DFT results

r2SCAN predicts that BiCuS<sub>2</sub> (P3m1, trigonal) has a formation energy of -0.34 eV/atom. In the lab, BiCuS2 (Pnma) shows a formation enthalpy of -138.2 kJ/mol (298 K, EMF).

Our DFT code (LDA) gives ⅔ F + ⅓ H on diamond (111) (remark: counted from the hydrogen-terminated face) a surface stress change of -0.685 N/m.

r2SCAN gives NaBiO<sub>3</sub> (R3c, rhombohedral) a formation energy of -1.23 eV/atom.

r²SCAN+rVV10 predicts that cristobalite-type BAsO<sub>4</sub> (I-4, tetragonal) has a formation energy of -1.86 eV/atom.

Our DFT code (r²SCAN) gives the negatively charged NV defect in cubic SiC with germanium in the cap position and carbon in the back position at a strain of (−2%, −2%, +1.6%) a ZPL energy of 1.323 eV, a Huang-Rhys coupling constant S of 1.70 and a radiative decay lifetime of 30.2 ns.

VASP (PBEsol) predicts that WSe<sub>2</sub>:Ta ([Ta] = 10^20.6 cm⁻³, growth temperature 950 °C, anion share 0.8) (remark: an upper limit) has a log₁₀ of the concentration of compensating charges in cm⁻³ of 12.

Our DFT code (PBEsol) gives HfO2: polar orthorhombic HfO2 with 4 C and 1 N added, and 3 O removed, in charge state +1, structure 7e15a9 an energy relative to the starting structure of -0.87 eV.

r2SCAN gives the (210) surface of Ba2PtTiO6 (Fm-3m) a vacuum work function of 4.20 eV.

r²SCAN+rVV10 gives NaNbTe2 (P63/mmc) a ρ of 6.15 g/cm³, an energy relative to competing phases of -1 meV per atom and an E<sub>coh</sub> of 3.99 eV/atom.

PBE predicts that AuCu3-type ThSn3 (Pm-3m) has a net magnetization of 0.00 μ_B/atom.

r2SCAN gives KMgVO4 (Pnma) a calculated VBM–CBM gap of 3.95 eV.

r²SCAN+rVV10 gives TbScBr<sub>2</sub>Cl<sub>4</sub> (P4<sub>2</sub>nm, tetragonal) a cell volume per atom of 28.1 Å3/atom.

PBEsol gives VOF<sub>3</sub> (Cc, monoclinic) (compare: structure) a PBEsol equilibrium volume of 20.31 Å3/atom and a formation energy calculated with the PBEsol functional of -2.652 eV/atom. In experiments on VOF3 (P21/c), the volume is 13.02 Å³/atom (183 K, diffraction).

PBEsol predicts that Cu3Au-type La<sub>3</sub>In (Pm-3m, cubic) has a formation energy of -0.33 eV/atom.

r2SCAN gives epsilon-Ag3Sn (Pmmn) a formation energy of 0.02 eV/atom. In experiments on Ag3Sn (Pmmn), the formation enthalpy is -18.76 kJ/mol (298.15 K, solid-state EMF at 327-427 K).

r2SCAN predicts that NpOSe (P4/nmm, tetragonal) has a weighted surface energy γ̄ (Wulff shape) of 0.59 J/m², a surface area fraction of the dominant form on the equilibrium crystal shape of 64 % and an elongation of the Wulff shape of 1.

r2SCAN gives LaAlSi<sub>3</sub>O<sub>9</sub> (P-6c2, hexagonal) a formation energy of -3.22 eV/atom.

a learned potential, on slabs that it relaxed and DFT didn't gives LaGa<sub>2</sub> (P6/mmm, hexagonal) a weighted surface energy ⟨γ⟩ from the Wulff construction (slabs optimised with an ML potential, not with DFT) of 1.19 J/m², a surface area share of the dominant form in the equilibrium morphology (slabs relaxed by ML potential, not DFT) of 91 %, a Wulff shape flatness (MLIP-relaxed slabs, no DFT relaxation) of 1.08, a Wulff shape elongation (MLIP-relaxed slabs, no DFT relaxation) of 1 and an ECS sphericity from MLFF-relaxed slabs without DFT relaxation of 0.91.

VASP (PBE, initial state) gives H3CO–Si(O)(O)–Si–NH2 dimers a ΔE<sub>B</sub>(O 1s) of 0.07 eV, a Si(2p) core-electron binding energy shift at the left atom of 1.39 eV and a Si(2p) core-electron binding energy shift at the right atom of 0.27 eV.

r2SCAN predicts that Mo2Au6AlC (Pmm2) has a net magnetization of 0.00 μ_B/atom.

RPBE gives the (1 0 0) surface of La<sub>2</sub>Ni<sub>2</sub>Zn (C2/c, monoclinic) a nitrogen adsorption energy calculated with the RPBE functional of -1.66 eV.

r2SCAN predicts that half-Heusler NbCoSb has a formation energy of -0.20 eV/atom.

r²SCAN+rVV10 gives Cs<sub>2</sub>In<sub>3</sub>Br<sub>9</sub> (P-3m1, trigonal) a net magnetization of 0.00 μ_B/atom.

r2SCAN gives LaNiC<sub>2</sub> (Amm2, orthorhombic) a ρ of 6.61 g/cm³, an energy relative to competing phases of -37 meV per atom, an E<sub>coh</sub> of 6.30 eV/atom and a DOS at E<sub>F</sub> of 0.51 per eV per atom.

r2SCAN gives Cs<sub>4</sub>Mo<sub>3</sub>O<sub>10</sub>(OH)<sub>2</sub> (P-1, triclinic) a net magnetization of 0.00 μ_B/atom.

r2SCAN predicts that BaTh2Si6 (P6/mmm) has a ρ of 6.47 g/cm³, an energy relative to competing phases of 45 meV per atom, an E<sub>coh</sub> of 5.18 eV/atom and a DOS at E<sub>F</sub> of 0.59 per eV per atom.

r²SCAN+rVV10 predicts that delafossite LuAgO<sub>2</sub> (R-3m, rhombohedral) has a net magnetization of 0.00 μ_B/atom.

r²SCAN+D4 gives B<sub>2</sub>SeS (P-3m1, trigonal) a cell volume per atom of 15.1 Å3/atom.

r2SCAN predicts that CaAl<sub>2</sub>ThO<sub>6</sub> (Pmn2<sub>1</sub>, orthorhombic) has a hole self-trapping energy of 0.52 eV and a depth of the hole polaron level of 1.48 eV.

VASP (PBEsol with hybrid band edges) predicts that Cu<sub>2</sub>O:Mg ([Mg] = 10^17.5 cm⁻³, growth temperature 1100 °C, anion share 0.8) has an acceptor level E<sub>A</sub> of 0.145 eV.

r2SCAN predicts that CeGd2O4Cl (I-4m2) (remark: the magnetic order is undecided) has a net magnetization of 0.00 μ_B/atom.

PBE predicts that PdCu5 (P-6m2) has a formation energy of -0.01 eV/atom.